Simulation summary

## orthorhombic Ag1 Cu1 O1 [Cmme]
MACE-MPA-0 (machine-learned potential) results
shear modulus (Hill average): 3.98 GPa
Young's modulus (Hill average): 11.73 GPa
Poisson's ratio (Hill average): 0.472
longitudinal speed of sound in a polycrystal: 3.390 km/s
transverse speed of sound in a polycrystal: 0.778 km/s
elastic Debye temperature: 105.5 K

## tetragonal Ge2 Nb1 O8 Sc1 [I-4], neutral vacant O site (site 1 of 2), 24-atom cell, from the pure elements
DFT-PBE results
remark: doubtful: it includes the strain energy of another functional's geometry
formation energy: 3.45 eV

## orthorhombic zinc germanium nitride
HSE06@PBE results
calculated smallest direct gap: 3.005 eV
experiment: band gap 3.2 eV

## cubic elpasolite cesium sodium yttrium fluoride, neutral interstitial H, 30-atom cell
DFT-PBE results
largest shift of a host atom: 1.056 Å

## rhombohedral germanium monosulfide (GeS) [R3m]
BLYP results
calculated smallest direct gap: 0.308 eV
experiment: GeS (Pnma): smallest direct gap 1.6 eV (single crystal, room-temperature absorption)

## α-zirconium
DFT-PBEsol results
density of states within about 0.4 eV of the Fermi level: 1.091 states/eV per atom

## ZrHfTi2N4 [C2/m]
DFT-PBEsol results
volume: 10.5 Å³/atom

## rhombohedral Br1 Cl1 K2(10-10) [R-3m], 6.4 Å film
DFT (LDA) results
ionization energy: 5.43 eV

## SbGaSe2Te [R3m], sheet, 2 layers
DFT-PBE results
remark: doubtful: it includes the strain energy of another functional's geometry
cleavage energy: -0.02 J/m2

## Rb2SrZnF6 [P4/mmm]
DFT-PBEsol results
volume: 17.5 Å³/atom

## FeMoSi2 [P21]
PET-OMat-S (machine-learned potential) results
lowest optical phonon at the zone centre (negative if imaginary): 138.9 cm⁻¹

## tetragonal Ge1 Mo1 Si3 W1(110) [P4mm], 4.6 Å film
PET-MAD-S 1.6 (machine-learned potential) results
surface energy: 2.06 J/m2

## rhombohedral Co1 Fe1(11-20) [R-3m], 6.2 Å film
DFT-PBEsol results
remark: doubtful
density of states within about 0.2 eV of the Fermi level: 1.203 states/eV per atom
spin polarisation near the Fermi level: -73.78 %

## monoclinic Ge1 O6 Si2 [C2], Ga-for-Si substitution, 1 in 8
PET-OMat-S+D3(BJ) (machine-learned potential) results
substitution energy: 4.88 eV

## rhombohedral Cd2 S1 Te1 [R3m]
DFT (LDA) results
formation energy: -0.47 eV/atom

## trigonal S5 Se1 Sn2 Ti1 [P3m1]
PBE+D3(BJ) results
lattice constant a: 3.603 Å
lattice constant c: 17.35 Å